Computed values

| Formula | Symmetry | System | Method | Remark | Magnetization M [μB/atom] | expt. |
|---|---|---|---|---|---|---|
| orthorhombic CoPd₂ | Immm, orthorhombic | +2.25% biaxial strain in (001), no Poisson relaxation | MS-B86bl | - | 0.9 | - |
| cubic ZrRuCo₄ | F4̄3m, cubic | (001) biaxial strain, ε = -1% | PBEsol | - | 1.0 | - |
| tetragonal CoPtPd₂ | I4̄m2, tetragonal | - | HSE06 | - | 0.8 | - |
| Ag2CoSiTe4 | I-42m | - | BLYP | - | 0.4 | - |
| Pu2SOF2 | P-4m2 | P-4m2 order with 33% unlike pairs | PBEsol | - | 1.7 | - |
| cubic CoPt₃ | Pm3̄m, cubic | - | PBEsol+SOC | - | 0.7 | saturation moment per atom = 0.61 μB |
| VAg3 | I4/mmm | - | PBEsol | not the ground state | 0.7 | - |
| ε-Co | P4₁32, cubic | (001) biaxial strain, ε = -2.4% | HSE06 | - | 1.9 | unstrained Co (P63/mmc): saturation moment per atom = 1.7 μB (0 K) |
| hexagonal Mn₄NiC₂As | P6̄m2, hexagonal | (112̄0) biaxial strain, ε = +1.6% | PBEsol | - | 1.0 | - |
| SrCuMnGe2 | I-4m2 | - | TM | - | 0.7 | - |
| tetragonal Cs₂MnF₅ | P4/mmm, tetragonal | +1.5% biaxial strain in (001), no Poisson relaxation | LDA | not the ground state | 0.5 | - |
| tetragonal K₃MnCl₅ | I4/mcm, tetragonal | ferromagnetic order | r2SCAN | - | 0.6 | - |